## CsI in Fm-3m
PET-MAD-S 1.6 (machine-learned potential) results
remark: without LO-TO splitting
highest phonon wavenumber at q = 0 (without LO–TO splitting): 62 cm-1
experiment: CsI (Pm-3m): highest zone-centre phonon = 63.71 cm⁻¹ (measured phonon dispersion)

## SnSiO4 in C2
LDA results
electron effective mass: 0.62 m0